Simulation summary

inverse spinel diiron nickel tetraoxide (#74) by r2SCAN+U (remark: with HSE06's ε∞) → highest zone-center phonon frequency with LO-TO splitting 707 1/cm
spinel cadmium thioindate by r2SCAN meta-GGA → a 10.918 angstrom [experiment: a = 10.797 Å]
spinel CdIn2O4 (Fd-3m) by B3LYP → mean atomic volume 14.3 A^3/atom [experiment: volume 13.75 Å³/atom (diffraction)]
PbCsI$_{2}$Br (#62) by r2SCAN meta-GGA → a 9.034 angstrom, cell length b 11.725 angstrom, c-axis lattice parameter 8.711 angstrom